With vdW-DF3-opt1, we obtain for CsCN (Pmmn, orthorhombic) an atomic volume of 29.3 Å³ per atom.
With r2SCAN+rVV10, we obtain for RbLi2BrCl2 (Immm, orthorhombic) (uniaxially strained by +1.6% along [010]) an atomic volume of 24.0 Å³ per atom.
Calculations on Cu3AgPb2S4Se2 (P1, triclinic) with DFT (r2SCAN) yield an atomic volume of 23.2 Å³ per atom.
Calculations on Na2YBiO4 (P2/m, monoclinic) with DFT (r2SCAN) yield an atomic volume of 14.4 Å³ per atom.
Calculations on Cu3AgAl3 (R3) with DFT (PBEsol) yield an atomic volume of 13.6 Å³ per atom.
With PET-OMat-S (machine-learned potential), we obtain for Ta5Mn4Ni (P4/mmm, tetragonal) (16 GPa) an atomic volume of 13.5 Å³ per atom.
Calculations on ordered Ca2IrNiAl0.5Ga0.5 (C2, monoclinic) with DFT (PBEsol) yield an atomic volume of 19.4 Å³ per atom.
With PET-OMat-S (machine-learned potential), we obtain for ScTiPd6 (P4/mmm, tetragonal) ((001) biaxial strain, ε = +2%) an atomic volume of 15.8 Å³ per atom.
With DFT (PBEsol), we obtain for Be2Zn3S5 (R3m, rhombohedral) (uniaxially strained by -1.2% along [0001]) an atomic volume of 17.1 Å³ per atom.
Calculations on Hf2PtGe (P2_1/m, monoclinic) with HISS yield an atomic volume of 18.9 Å³ per atom.
With HSE12s, we obtain for IrSn2 (Fm-3m) an atomic volume of 21.1 Å³ per atom. Experimentally, it has a volume of 21.22 Å³/atom (diffraction).
Calculations on NbVRu4Zn2 (P4/mmm) (+1% uniaxial strain along [110]) with DFT (PBEsol) yield an atomic volume of 13.8 Å³ per atom.
Calculations on Mg2SSe (I-42d) with PET-OMat-S (machine-learned potential) yield an atomic volume of 25.0 Å³ per atom.
With SevenNet-0 (machine-learned potential), we obtain for CaCu3Si2 (P6/mmm, hexagonal) an atomic volume of 15.5 Å³ per atom.
With PET-OMat-S (machine-learned potential), we obtain for Sc5Ni4Ga (P4/mmm, tetragonal) an atomic volume of 16.5 Å³ per atom.
Calculations on SrAuGa (Pnma, orthorhombic) with DFT (r2SCAN) yield an atomic volume of 23.6 Å³ per atom.
With DFT (r2SCAN), we obtain for AlPb2NbO6 (Amm2, orthorhombic) an atomic volume of 12.3 Å³ per atom.
With DFT (PBEsol), we obtain for YCuPbS3 (P21/m) (remark: doubtful: it relaxed to a cell whose proportions differ from the given one's by over 8%) an atomic volume of 20.9 Å³ per atom.
Calculations on ordered CrS1.5Se0.5 (P3m1, trigonal) with vdW-DF2 yield an atomic volume of 19.0 Å³ per atom.
Calculations on CmS2 (P2_1/m, monoclinic) (uniaxially strained by +1.6% along [001]) with DFT (r2SCAN) yield an atomic volume of 21.0 Å³ per atom.
Calculations on Pt7Cu (Fm-3m, cubic) with MEAM (force field) yield an atomic volume of 14.7 Å³ per atom. In experiments on it, the volume is 14.77 Å³/atom (diffraction).
Calculations on alpha-NiMoO4 with hybrid DFT (HSE06) yield an atomic volume of 12.2 Å³ per atom.
Calculations on CTe2 (Pbcn, orthorhombic) ((001) biaxial strain, ε = -0.8%) with HSE06+D3 yield an atomic volume of 38.3 Å³ per atom.
With DFT (PBEsol), we obtain for Lu2Mo2C3 (C2/m, monoclinic) an atomic volume of 13.7 Å³ per atom.